Computed values

tetragonal LaOCl in P4/nmm, -3% biaxial strain in the (001) plane | DFT (PBE) (remark: without LO-TO splitting) | top optical phonon: 475 cm⁻¹
Ta2GeSn in P3m1 | PET-MAD-S 1.6 (machine-learned potential) (remark: without LO-TO splitting) | top optical phonon: 227 cm⁻¹
ZrSnS<sub>4</sub> in P2/m | PET-MAD-S 1.6+D3(BJ) (machine-learned potential) (remark: without LO-TO splitting) | top optical phonon: 346 cm⁻¹
AgCdN in P-6m2 | DFT (PBEsol) (remark: without LO-TO splitting) | top optical phonon: 607 cm⁻¹
Mg<sub>2</sub>AsI in R3m, uniaxial [11-20] strain of -1.5% | DFT (PBEsol) (remark: without LO-TO splitting) | top optical phonon: 345 cm⁻¹
arsenic pentachloride (AsCl<sub>5</sub>) in P2<sub>1</sub>/c | r²SCAN+D3(BJ) (remark: without LO-TO splitting) | top optical phonon: 418 cm⁻¹
Co2Ni2SnGe in P3m1 | SevenNet-l3i5 (machine-learned potential) (remark: without LO-TO splitting) | top optical phonon: 248 cm⁻¹
GePbO<sub>2</sub> in P4mm | vdW-DF-cx (remark: without LO-TO splitting) | top optical phonon: 428 cm⁻¹
RuMoCN in P-6m2 | MACE-MPA-0 (machine-learned potential) (remark: without LO-TO splitting) | top optical phonon: 519 cm⁻¹
NaAlSi in P4/nmm | r2SCAN meta-GGA (remark: without LO-TO splitting) | top optical phonon: 414 cm⁻¹
Zr<sub>3</sub>Si<sub>5</sub>C<sub>8</sub> in P3m1, uniaxial ε_[0001] = +2%, ε<sub>⊥</sub> = 0 | DFT (PBE) (remark: without LO-TO splitting) | top optical phonon: 822 cm⁻¹
yttrium niobate (YNbO<sub>4</sub>) in P2/c | MACE-MPA-0 (machine-learned potential) (remark: without LO-TO splitting) | top optical phonon: 756 cm⁻¹ [experiment: YNbO4 (M fergusonite (monoclinic), C2/c): highest zone-centre phonon 815 cm⁻¹ (powder, Raman-active modes only, Raman spectroscopy)]
AsI3 in R-3 | rev-vdW-DF2 (remark: without LO-TO splitting) | top optical phonon: 195 cm⁻¹ [experiment: highest zone-centre phonon 216 cm⁻¹ (solid-state vibrational spectra)]
PbSiGe2 in P-4m2 | DFT (PBEsol) (remark: without LO-TO splitting) | top optical phonon: 351 cm⁻¹
antimony(III) telluride (Sb<sub>2</sub>Te<sub>3</sub>) in R-3m, at a pressure of 4 GPa | PBE+D3(BJ) (remark: without LO-TO splitting) | top optical phonon: 179 cm⁻¹ [experiment: Sb2Te3 (rhombohedral, R-3m) at ambient pressure: highest zone-centre phonon 165 cm⁻¹ (Raman spectroscopy)]
lanthanum zinc titanate (La<sub>2</sub>ZnTiO<sub>6</sub>) in Fm-3m | SevenNet-l3i5 (machine-learned potential) (remark: without LO-TO splitting) | top optical phonon: 791 cm⁻¹
InGaAlP<sub>3</sub> in Imm2 | DFT-LDA (remark: without LO-TO splitting) | top optical phonon: 435 cm⁻¹
RuRhAg<sub>2</sub> in P4/mmm | PET-OMat-S (machine-learned potential) (remark: without LO-TO splitting) | top optical phonon: 199 cm⁻¹
Be<sub>3</sub>CoO<sub>4</sub> in I-42m | PET-OMat-S (machine-learned potential) (remark: without LO-TO splitting) | top optical phonon: 747 cm⁻¹
Bi<sub>7</sub>AsTe<sub>4</sub> in P3m1 | GFN1-xTB (tight binding) (remark: without LO-TO splitting) | top optical phonon: 185 cm⁻¹
Al<sub>4</sub>NPAs<sub>2</sub> in R3m | PET-OMat-S (machine-learned potential) (remark: without LO-TO splitting) | top optical phonon: 666 cm⁻¹
CdMnBi<sub>2</sub> in P4/nmm | PET-OMat-S (machine-learned potential) (remark: not the ground state; without LO-TO splitting) | top optical phonon: 150 cm⁻¹
barium fluoride (BaF<sub>2</sub>) in Fm-3m, in the unit cell of SrF<sub>2</sub> | PET-OMat-S (machine-learned potential) (remark: without LO-TO splitting) | top optical phonon: 329 cm⁻¹ [experiment: unstrained BaF2 (fluorite, Fm-3m): highest zone-centre phonon 240.9 cm⁻¹ (single crystal, 300 K, Raman spectroscopy)]
ZrWSi<sub>4</sub> in F222 | PET-OMat-S (machine-learned potential) (remark: without LO-TO splitting) | top optical phonon: 430 cm⁻¹